formula	space group	case	method	remark	result	experiment
Ta2ZrC3	I4/mmm	-	GGA-PBEsol	-	density of states N(E) averaged over approximately EF ± 0.2 eV 0.296 states/eV per atom; directionally averaged bare plasma frequency 6.683 eV; in-plane Drude plasma frequency 6.598 eV; unscreened plasma frequency along c 6.850 eV; bulk resistivity × MFP, directional mean 9.159 10⁻¹⁶ Ω m²; product of resistivity and electron mean free path in the ab plane 9.332 10⁻¹⁶ Ω m²	-
GaIn2Sb3	P3m1, No. 156	-	PET-OMAD-S (machine-learned potential)	-	V/N 32.6 Å³ per atom	-
Rh3Cu3Al2	R-3m	-	GGA-PBEsol	doubtful: it includes the strain energy of another functional's geometry	heat of formation -0.25 eV atom⁻¹	-
Ge (germanium)	P43212, No. 96	-	SCAN	doubtful: the k-points may have missed a band edge, or a crossing of bands	calculated Eg^dir 0.594 eV	-
Pb2BaS3	P-3m1, No. 164	-	GLLB-SC	-	conduction-band effective mass 0.30 m_0	-
BaZrO3 (barium zirconium oxide)	I4/mcm, No. 140	-1% uniaxial strain parallel to [001]	SevenNet-0 (machine-learned potential)	doubtful	lowest Γ-point phonon frequency excluding acoustic modes (imaginary reported as negative) -39.47 cm⁻¹	-
Se (elemental selenium)	P3121, No. 152	-1.2% (0001) biaxial strain	PBE+D3(BJ)	-	V/N 23.8 Å³ per atom	unstrained Se (P3121): volume = 26.10 Å³/atom (diffraction)
Gd2Co2AlAs	P4mm	-	GGA-PBE	-	density of states N(E) averaged over approximately EF ± 0.2 eV 0.812 states/eV per atom; electron spin polarization in an energy window around EF -14.81 %; largest local magnetic moment (spin contribution) 6.876 Bohr magnetons	-
wurtzite mercury(II) selenide	P63mc, No. 186	-	Stillinger-Weber (force field)	-	V/N 28.1 Å³ per atom	HgSe (F-43m): volume = 28.15 Å³/atom (diffraction)
Zn3Hg3Se2Te4	P3m1	-	GGA-PBEsol	without LO-TO splitting	top zone-centre optical mode 213 cm⁻¹	-
Al2InGaO6	P-6m2	at 6 GPa	GGA-PBEsol	-	V/N 10.6 Å³ per atom	-
Pb6PAs3	R-3m, No. 166	(0001) biaxial strain, ε∥ = +1.5%, ε⊥ = 0	GGA-PBE	-	total energy per atom referenced to zero strain 3.680 meV atom⁻¹; ⟨σ∥⟩ (tension positive) 1.157 GPa	-
AlTaO4 (aluminum orthotantalate)	Cmmm, No. 65	under 3 GPa pressure	PET-OMAD-S (machine-learned potential)	without LO-TO splitting	top zone-centre optical mode 846 cm⁻¹	-
BiFe2Cl	-	isolated sheet	GGA-PBEsol	-	nearest-neighbor distance averaged over all atoms 2.492 Å; thickness t measured between outermost atomic centres 3.799 Å; a-axis length 3.446 Å; ⟨d⟩ from the Bi site to its 4 NNs 2.721 Å	-
LaNiGa2	Cmmm	+3.6% uniaxial strain along [010]	r²SCAN	-	density of states N(E) averaged over approximately EF ± 0.2 eV 0.620 states/eV per atom	-
BiSbS3	-	sheet, +1.6% biaxial strain in its plane	GGA-PBEsol	-	nearest-neighbor distance averaged over all atoms 2.737 Å; thickness t measured between outermost atomic centres 6.417 Å; minimum distance from Bi to its nearest neighbors 2.721 Å; largest Bi–ligand distance in the first coordination shell 2.958 Å	-
TiTlAlAs2	P-4m2	-	PET-OMat-S (machine-learned potential)	-	lowest Γ-point phonon frequency excluding acoustic modes (imaginary reported as negative) 38.02 cm⁻¹	-
Hf2Li6O7	C2/c, No. 15	-1.5% (001) biaxial strain	GGA-PBE	-	a-axis length 10.27 Å; b lattice parameter 5.890 Å; unit-cell edge length c 10.26 Å; crystal density 5.554 g cm⁻³; nearest-neighbor distance averaged over all atoms 1.989 Å; minimum distance from Li to its nearest neighbors 1.935 Å	Hf2Li6O7 (C2/c): a = 10.416, b = 5.968, c = 10.159 Å (powder X-ray diffraction, on the paper's own axes)
Zn3CdSTe3	Pm, No. 6	-	Stillinger-Weber (force field)	-	V/N 27.4 Å³ per atom	-
Ga2PAs	P3m1	+1.5% biaxial strain in the (0001) plane	PBE0@PBE	-	calculated band gap 2.03 eV	unstrained Ga2PAs (alloy, F-43m): band gap = 2.0 eV (300 K)
Mg3ZrSn2O9	P-3m1	-	r²SCAN	-	conduction-band effective mass 0.35 m_0	-
VTaO5	P21/m, No. 11	-	GLLB-SC	-	reciprocal of the direction-averaged inverse hole effective mass 2.841 m_0	-
Pt3Th	Pm-3m, No. 221	-	SevenNet-0 (machine-learned potential)	-	heat of formation -1.07 eV atom⁻¹	-
Al2GaInN4	P-6m2, No. 187	-	r²SCAN	-	reciprocal of the direction-averaged inverse hole effective mass 0.603 m_0	-
ZnZr3N	Cmcm, No. 63	-	optB88-vdW	doubtful: it includes the strain energy of another functional's geometry	heat of formation -1.09 eV atom⁻¹	-
GeTiO4	Cmmm	-	GGA-PBEsol	-	lowest Γ-point phonon frequency excluding acoustic modes (imaginary reported as negative) 111.0 cm⁻¹	-
CdFeNi4O8	F-43m	-	PBE+U	-	net magnetization 0.00 μ_B/atom	-
hexagonal trilithium phosphide	P63/mmc, No. 194	-	GW (G0W0 from PBE)	-	calculated band gap 1.49 eV	-
MgGe2Sn3O6	P4mm, No. 99	using the MgCd2Sn3O6 cell parameters	rev-vdW-DF2	-	conduction-band effective mass 0.69 m_0	-
rock-salt TlBr	Fm-3m	-	PET-MAD-S 1.6 (machine-learned potential)	-	Voigt–Reuss–Hill shear modulus 5.10 GPa; VRH-averaged elastic modulus E 14.03 GPa; single-crystal elastic constant C11 42.36 GPa; single-crystal elastic constant C12 6.97 GPa; single-crystal elastic constant C44 1.43 GPa	TlBr (Pm-3m): shear modulus = 8.9 GPa, Young's modulus = 23 GPa
Pt3Cu	Pmmm	at 2.5 GPa	PET-MAD-S 1.6 (machine-learned potential)	-	V/N 14.4 Å³ per atom	-
Pb3La	Pm-3m, No. 221	-	LDA+SOC	-	density of states N(E) averaged over approximately EF ± 0.2 eV 0.661 states/eV per atom	-